Pd3WSe5 (R3) was studied in r²SCAN-L, where its E_form equals -0.04 eV per atom.
Within DFT (LDA), L12 AgPt3 (No. 221) (+0.75% uniaxial deformation along [111]) (remark: doubtful) is found to have a DOS near E_F (about ±0.2 eV) of 0.952 states/eV per atom.
chalcopyrite AgAlSe2 (I-42d) was studied in DFT (LDA), where its volume per atom equals 23.3 A^3/atom. When it is measured, the volume is 23.83 Å³/atom (diffraction).
Within optB88-vdW+SOC, FeCr3S4 (No. 121) (remark: doubtful) is found to have a net magnetic moment μ of 0.99 μB/atom.